InSe (dopant: Cd, doping density: 10^17.55/cm³, growth: 650 °C at anion share 1) by our DFT code (r2SCAN) (remark: in holes, at the solubility limit) → log10 of the maximum achievable doping in cm⁻³ 17.44
Th2SbO2 (#139) by r²SCAN → net spin moment 0.20 Bohr magnetons per atom
β-manganese dioxide by r2SCANh → calculated band-gap energy 1.95 eV [experiment: band gap 0.26 eV (powder)]
Os2ZrAl (Fm-3m), (111) surface by r²SCAN → surface energy σ 2.64 J/m²
Hf (hafnium) (#229) by PBE → density ρ 13.30 g/cm^3, cohesion energy 6.23 eV per atom, N(EF) 1.85 per eV per atom [experiment: density 12.61 g/cm³ (bcc, 2273 K); Hf (P63/mmc): cohesive energy 619 kJ/mol (atomisation enthalpy)]
InGeSbO6 (P312) by r2SCAN+rVV10 → density ρ 6.66 g/cm^3, cohesion energy 4.77 eV per atom
F/Ge(111) by our DFT code (r2SCAN) → ionization potential 7.22 eV
InP: InP with 1 Mg, 1 P and 1 Zn added, and 2 In removed, in charge state −1, structure b64e3e by r²SCAN → E_rel (start = 0) -0.49 eV
Ba2YPaO6 (#14) by r²SCAN → calculated band-gap energy 3.86 eV
BaSrAuSn (F-43m) by r²SCAN → net spin moment 0.00 Bohr magnetons per atom
Ga2In2As3P at a strain of +0.5% by VASP (mBJ) → direct electron Auger coefficient Cn (log10) -29.30 cm⁶/s, energy of the lowest X or L valley above the Γ valley 0.420 eV
Lu2Hf (C2/m) by r²SCAN → largest site-resolved magnetic moment 0.13 μB, Js 0.08 T, abs(P(EF)) 17 %, E(lowest non-FM order) − E(FM) 8 meV per magnetic atom
W2B (ditungsten boride) (#140) by r²SCAN → mean atomic volume 12.3 Å^3/atom [experiment: volume 12.26 Å³/atom (diffraction)]
YOAt (R-3m), (0001) surface by HSE06, with the vacuum from r2SCAN+rVV10 → HSE06 E_vac − E_VBM at the most stable surface 5.12 eV, electron affinity (EA) from the HSE06 hybrid functional 2.86 eV
CaPt (111) surface (#221) by r2SCAN+rVV10 → surface energy σ 1.14 J/m²
NaCl-type thallium iodide by r2SCAN+rVV10 → net spin moment 0.00 Bohr magnetons per atom